Compound  Space group  experimental value  Method  Remark  Result
CsFe(CO3)2  R-3  -  r²SCAN+U  -  calculated minimum direct band gap 2.49 eV
monoclinic Cs₂ThI₄Br₂  C2/m  -  HSE06 hybrid DFT  -  calculated minimum direct band gap 4.09 eV; calculated SOC-corrected band gap 3.95 eV; calculated smallest same-k valence-to-conduction gap with SOC 3.95 eV
Sr2SnS4  P21/c  -  HSE06 hybrid DFT  -  calculated minimum direct band gap 2.92 eV; calculated SOC-corrected band gap 2.92 eV; calculated smallest same-k valence-to-conduction gap with SOC 2.92 eV
triclinic PaUTi₂O₈  P1  -  HSE06 hybrid DFT  -  calculated minimum direct band gap 1.62 eV
monoclinic BaZnCrF₇  P2₁/c  -  r²SCAN+U  -  calculated minimum direct band gap 4.02 eV
monoclinic C₈H₁₆Br₂S₂Se  C2/c  -  HSE06 hybrid DFT  -  calculated minimum direct band gap 3.14 eV; calculated SOC-corrected band gap 3.10 eV
monoclinic RaTi(PO₄)₂  C2/m  -  HSE06 hybrid DFT  -  calculated minimum direct band gap 4.49 eV; calculated SOC-corrected band gap 4.44 eV; calculated smallest same-k valence-to-conduction gap with SOC 4.48 eV
tetragonal In₂NpCl₆  P4₂/mnm  -  HSE06 hybrid DFT  -  calculated minimum direct band gap 1.81 eV
monoclinic CsLiCeBr₅  C2/c  -  HSE06 hybrid DFT  -  calculated minimum direct band gap 4.81 eV
trigonal BaSr₂O₃  P3̄m1  -  GW (G₀W₀@r²SCAN)  -  calculated minimum direct band gap 4.84 eV; Z factor at the valence band edge 0.75; spectral weight of the quasiparticle peak at the CBM 0.84; calculated SOC-corrected band gap 4.81 eV; calculated smallest same-k valence-to-conduction gap with SOC 4.81 eV
triclinic AuTiF₆  P1̄  -  HSE06 hybrid DFT  -  calculated minimum direct band gap 3.10 eV; calculated SOC-corrected band gap 2.89 eV
orthorhombic calcium tellurite (CaTeO₃)  Pca2₁  -  HSE06 hybrid DFT  -  calculated minimum direct band gap 4.80 eV; calculated SOC-corrected band gap 4.78 eV; calculated smallest same-k valence-to-conduction gap with SOC 4.78 eV
NdB3O6  C2/c  -  HSE06 hybrid DFT  4f levels left out  calculated minimum direct band gap 7.45 eV
Cs2K3H5  C2/m  -  HSE06 hybrid DFT  -  calculated minimum direct band gap 3.90 eV; calculated SOC-corrected band gap 3.90 eV
monoclinic C₉H₅AsS₂  P2₁/c  -  HSE06 hybrid DFT  -  calculated minimum direct band gap 2.31 eV; calculated SOC-corrected band gap 2.26 eV
tetragonal FrEuSb  P4/nmm  -  r²SCAN+rVV10  -  calculated minimum direct band gap 0.41 eV; calculated SOC-corrected band gap 0.16 eV
monoclinic PtAuTeO₆  C2/c  -  HSE06 hybrid DFT  -  calculated minimum direct band gap 1.75 eV; calculated SOC-corrected band gap 1.74 eV
Mn(CO3)2  R-3  -  HSE06 hybrid DFT  -  calculated minimum direct band gap 3.24 eV
triclinic Li₄WO₅  P1̄  optical gap 4.12 eV (powder, absorption onset in UV-Vis diffuse reflectance)  HSE06 hybrid DFT  -  calculated minimum direct band gap 5.10 eV; calculated SOC-corrected band gap 5.02 eV; calculated smallest same-k valence-to-conduction gap with SOC 5.05 eV
trigonal zinc sulfide (ZnS)  P3m1  ZnS (F-43m): band gap 3.7 eV (295 K, optical transmission); ZnS (zincblende, F-43m): band gap 3.66 eV (300 K)  HSE06 hybrid DFT  -  calculated minimum direct band gap 3.39 eV; calculated SOC-corrected band gap 3.37 eV
trigonal NiAmAtO₆  P312  -  HSE06 hybrid DFT  -  calculated minimum direct band gap 0.72 eV
monoclinic K₂ErPuTe₄  P2/m  -  HSE06 hybrid DFT  4f levels left out  calculated minimum direct band gap 1.93 eV
monoclinic MgMoF₆  C2/m  -  HSE06 hybrid DFT  -  calculated minimum direct band gap 2.33 eV
rhombohedral indium sulfide (In₂S₃)  R3̄c  In2S3 (I41/amd): band gap 2.1 eV; In2S3 (β, tetragonal, spinel type, I41/amd): smallest direct gap 2.03 eV  GW (G₀W₀@r²SCAN)  -  calculated minimum direct band gap 1.67 eV; Z factor at the valence band edge 0.75; spectral weight of the quasiparticle peak at the CBM 0.80; calculated SOC-corrected band gap 1.45 eV; calculated smallest same-k valence-to-conduction gap with SOC 1.66 eV
monoclinic Cs₂Hg₃I₈·H₂O  Cm  -  HSE06 hybrid DFT  -  calculated minimum direct band gap 2.57 eV; calculated SOC-corrected band gap 2.24 eV; calculated smallest same-k valence-to-conduction gap with SOC 2.24 eV
tetragonal KTl₂PaF₈  I4̄m2  -  r2SCAN meta-GGA  -  calculated minimum direct band gap 3.55 eV; calculated SOC-corrected band gap 3.26 eV
monoclinic C₁₂H₁₂N₂O₄S₂  C2/c  -  HSE06 hybrid DFT  -  calculated minimum direct band gap 3.37 eV; calculated SOC-corrected band gap 3.37 eV
triclinic C₁₆H₁₄N₄NiO₆S₄  P1̄  -  HSE06 hybrid DFT  -  calculated minimum direct band gap 2.42 eV; calculated SOC-corrected band gap 2.39 eV
monoclinic SrMg₂Ga₂N₄  Cm  -  GW (G₀W₀@r²SCAN)  -  calculated minimum direct band gap 3.33 eV; Z factor at the valence band edge 0.77; spectral weight of the quasiparticle peak at the CBM 0.81; calculated SOC-corrected band gap 3.33 eV; calculated smallest same-k valence-to-conduction gap with SOC 3.33 eV
trigonal TlOs(PO₄)₂  P3̄  -  r2SCAN meta-GGA  -  calculated minimum direct band gap 1.18 eV; calculated SOC-corrected band gap 0.94 eV
monoclinic C₁₀H₁₄Cl₄N₄Zn  C2/c  -  HSE06 hybrid DFT  -  calculated minimum direct band gap 4.10 eV; calculated SOC-corrected band gap 4.00 eV
monoclinic Ra₂AmF₈  C2/m  -  HSE06 hybrid DFT  -  calculated minimum direct band gap 3.49 eV